{"formula": "NaRhS2", "sg": "P-3m1", "xc": "PET-OMat-S (machine-learned potential)", "modulus of rigidity (Hill average) [GPa]": 34.32, "Young's modulus E in the Hill approximation [GPa]": 88.11, "elastic stiffness c11 [GPa]": 143.1, "elastic stiffness c12 [GPa]": 51.30, "elastic stiffness c13 [GPa]": 37.45, "elastic stiffness c33 [GPa]": 90.92}
{"formula": "Ca3OZn", "sg": "Pm-3m", "case": "(110)-plane biaxial strain: +2%", "xc": "HISS", "D(E) averaged from about 0.2 eV below to about 0.2 eV above EF [states/eV per atom]": 0.406, "E(ε) − E(0) [meV per atom]": 5.111, "average in-plane normal stress (+ tensile, − compressive) [GPa]": 1.928}
{"formula": "As8Te3", "sg": "R-3m", "case": "-4.5% equibiaxial strain in (0001), other strain components zero", "xc": "r2SCAN+D3(BJ)", "remark": "doubtful: two programs disagree under rev-vdW-DF2", "E(ε) − E(0) [meV per atom]": 48.41}
{"formula": "BeCd3S4", "sg": "I-42m", "case": "[110] axis strained uniaxially by +1%", "xc": "AM05", "calculated min. direct gap [eV]": 1.644}
{"formula": "α-O3W", "sg": "P4/ncc", "case": "[001] axis strained uniaxially by -0.75%", "xc": "r²SCAN", "conduction-band effective mass [m_0]": 0.30, "experimental value": "unstrained O3W (P21/c): electron mass 0.9 m_e (298 K, approximate value)"}
{"formula": "LuNiSb", "sg": "F-43m", "case": "fixed ScNiSb cell", "xc": "PBEsol", "largest atomic spin magnetic moment [Bohr magnetons]": 0.000}
{"formula": "MoN4RuTi2", "sg": "P-6m2", "xc": "PBEsol", "D(E) averaged from about 0.2 eV below to about 0.2 eV above EF [states/eV per atom]": 0.508}
{"formula": "ordered Sn0.5Ge0.5Te", "sg": "R-3m", "xc": "LDA", "formation energy per atom [eV atom⁻¹]": -0.19}
{"formula": "As4Ga5InP2", "sg": "Pm", "case": "(001)-plane biaxial strain: +1.2%", "xc": "HSE06", "calculated bandgap energy [eV]": 1.19}
{"formula": "N3TiVZr", "sg": "P3m1", "case": "(11-20)-plane biaxial strain: -4.5%", "xc": "PBEsol+DMFT", "largest local d moment surviving at long times in the paramagnet [Bohr magnetons]": 0.882, "maximum equal-time d-shell moment [Bohr magnetons]": 1.931, "quasiparticle mass renormalization": 1.917}
{"formula": "WPb3S4Se4", "sg": "R3m", "xc": "SCAN", "median optical transition energy E_med [eV]": 2.228}
{"formula": "Al3In4Sb7", "sg": "R3m", "case": "R3m ordering, 14% unlike pairs", "xc": "HLE16", "calculated bandgap energy [eV]": 0.20}
{"formula": "SSbSc", "sg": "P4/nmm", "case": "+4.5% strain along [001], no Poisson relaxation", "xc": "HSE12", "D(E) averaged from about 0.2 eV below to about 0.2 eV above EF [states/eV per atom]": 0.066}
{"formula": "Ce2HfN2S2", "sg": "I4/mmm", "xc": "PBEsol", "mass per unit volume [g/cm3]": 7.454, "mean nearest-neighbour distance [Å]": 2.380, "unit-cell edge length a [Å]": 4.172, "lattice constant c [Å]": 14.10, "mean bond length between the Ce site and its 14 nearest neighbours [Å]": 3.044}
{"formula": "coesite (O2Si)", "xc": "Vashishta (force field)", "mean atomic volume [A^3/atom]": 11.8, "experimental value": "volume 11.38 Å³/atom (diffraction)"}
{"formula": "Co2P", "sg": "Fm-3m", "xc": "HSE06", "D(E) averaged from about 0.4 eV below to about 0.4 eV above EF [states/eV per atom]": 0.326, "modulus of rigidity (Hill average) [GPa]": 132.3, "Young's modulus E in the Hill approximation [GPa]": 338.9, "ω_max(Γ) of the simulation cell [1/cm]": 449.1, "polycrystalline Poisson's ratio ν (Hill average)": 0.281, "polycrystalline longitudinal elastic wave velocity vl [km s⁻¹]": 7.564}
{"formula": "As2GaPSb2", "sg": "Imm2", "xc": "MACE-MPA-0 (machine-learned potential)", "remark": "doubtful: it relaxed to a cell whose proportions differ from the given one's by over 8%", "formation energy per atom [eV atom⁻¹]": -0.04}
{"formula": "As6Ba3HfZr2", "sg": "C2/m", "xc": "PBEsol", "incompressibility [GPa]": 69}
{"formula": "La2Pd2Sn", "sg": "P4/mbm", "case": "fixed U2Pd2Sn cell", "xc": "MS-PBEl", "D(E) averaged from about 0.2 eV below to about 0.2 eV above EF [states/eV per atom]": 0.584}
{"formula": "WCoPt2", "sg": "P4/mmm", "xc": "PBEsol+DMFT", "remark": "not the ground state", "largest local d moment surviving at long times in the paramagnet [Bohr magnetons]": 0.361, "maximum equal-time d-shell moment [Bohr magnetons]": 1.514, "quasiparticle mass renormalization": 1.183}
{"formula": "AlGa7Se6Te2", "sg": "P3m1", "case": "[1-100] axis strained uniaxially by -1%", "xc": "r2SCAN+D3(BJ)", "mean atomic volume [A^3/atom]": 25.8}
{"formula": "OPu", "sg": "R-3m", "case": "[1-100] axis strained uniaxially by +1.6%", "xc": "PBEsol", "largest atomic spin magnetic moment [Bohr magnetons]": 4.226, "E(ε) − E(0) [meV per atom]": 2.560, "uniaxial stress σ (positive in tension) [GPa]": 3.220}
{"formula": "C4H7BrINS2", "sg": "Cc", "case": "at 12 GPa", "xc": "r2SCAN+D3(BJ)", "mean atomic volume [A^3/atom]": 10.1, "experimental value": "C4H7BrINS2 (Cc) at ambient pressure: volume 14.56 Å³/atom (293 K, diffraction)"}
{"formula": "C3Sc4", "sg": "I-43d", "case": "(001)-plane biaxial strain: +1%", "xc": "r²SCAN", "calculated bandgap energy [eV]": 0.60}
{"formula": "Ba2BiKO5", "sg": "Immm", "case": "(010)-plane biaxial strain: -1%", "xc": "PBEsol", "calculated bandgap energy [eV]": 1.65}
{"formula": "Cs4Ag2PAs", "sg": "Amm2", "xc": "PBEsol", "hole eff. mass (directional harmonic avg.) [m_0]": 0.926}
{"formula": "Co2NbTi3", "sg": "P4/mmm", "xc": "PBEsol", "D(E) averaged from about 0.2 eV below to about 0.2 eV above EF [states/eV per atom]": 0.970, "modulus of rigidity (Hill average) [GPa]": 51.51, "Young's modulus E in the Hill approximation [GPa]": 140.8, "elastic stiffness c11 [GPa]": 250.8, "elastic stiffness c12 [GPa]": 154.4, "elastic stiffness c13 [GPa]": 143.5}
{"formula": "BaBiLi", "sg": "P6_3/mmc", "xc": "PBEsol", "calculated bandgap energy [eV]": 0.43}
{"formula": "AgI6MnSnTl", "sg": "R3", "xc": "PBEsol", "conduction-band effective mass [m_0]": 1.31}
{"formula": "naquite (FeSi)", "case": "[110] axis strained uniaxially by +1.5%", "xc": "PET-MAD-S 1.6+D3(BJ) (machine-learned potential)", "mean atomic volume [A^3/atom]": 10.6}
{"formula": "ordered PtS1.6Se0.4", "sg": "P-3m1", "xc": "r2SCAN+rVV10", "remark": "doubtful: it includes the strain energy of another functional's geometry", "formation energy per atom [eV atom⁻¹]": -0.49}
{"formula": "LaRuC2", "sg": "Amm2", "xc": "vdW-DF", "remark": "doubtful: it includes the strain energy of another functional's geometry", "total-energy difference E − E_Cmcm [meV per atom]": 7.17}